When BaPbTi2O6 (space group #38) is calculated with revTPSS, the average volume per atom is 12.7 A^3/atom.
We ran r2SCAN-L on Cu7Pb (space group #225) and found that its average volume per atom is 13.6 A^3/atom.
In experiments on Ta (Im-3m), the volume is 18.06 Å³/atom (diffraction). We ran PBEsol+SOC on Ta (space group #229) and found that its average volume per atom is 17.6 A^3/atom.
When La4Ge2SSe (space group #65) (at 1 GPa) is calculated with PBEsol, the average volume per atom is 27.2 A^3/atom.
We ran PBEsol on ScPS2Se2 (space group #1) and found that its average volume per atom is 23.8 A^3/atom.
In experiments on UGa3 (Pm-3m), the volume is 19.16 Å³/atom (diffraction). We ran HISS on UGa3 (space group #221) and found that its average volume per atom is 19.4 A^3/atom.
When IrGa4Al (space group I4/mcm) is calculated with N12, the average volume per atom is 16.1 A^3/atom.
When Ti3Si5Ge (space group C2) (-0.75% uniaxial strain along [100]) is calculated with r2SCAN, the average volume per atom is 14.2 A^3/atom.
We ran PBEsol on Mg2ZnAs2 (space group #72) (+3% uniaxial strain along [001]) and found that its average volume per atom is 19.7 A^3/atom.
As measured, Ta3N5 (Cmcm) has a volume of 12.82 Å³/atom (diffraction). When orthorhombic Ta3N5 is calculated with PBEsol, the average volume per atom is 12.7 A^3/atom.
In the lab, Al (Fm-3m) shows a volume of 16.41 Å³/atom (diffraction). When Al (space group #223) is calculated with r2SCAN, the average volume per atom is 16.4 A^3/atom.
When BaLuP2O8 (space group P-3m1) (-1% biaxial strain in the (0001) plane) is calculated with r2SCAN+D4, the average volume per atom is 15.3 A^3/atom.
In the lab, unstrained Hg3Bi2S2Cl8 (C2/m) shows a volume of 26.40 Å³/atom (293 K, diffraction). We ran r2SCAN+D3(BJ) on Hg3Bi2S2Cl8 (space group #12) (-0.8% biaxial strain in the (100) plane) and found that its average volume per atom is 26.4 A^3/atom.
When Ru3Ni3Ge2Si2 (space group #8) (+0.5% biaxial strain in the (010) plane) is calculated with HSE06, the average volume per atom is 13.6 A^3/atom.
When LiZrIrSn (space group #131) is calculated with r2SCAN, the average volume per atom is 17.2 A^3/atom.
We ran rev-vdW-DF2 on MoTaS2Se2 (space group P-6m2) (+0.8% biaxial strain in the (0001) plane) and found that its average volume per atom is 20.1 A^3/atom.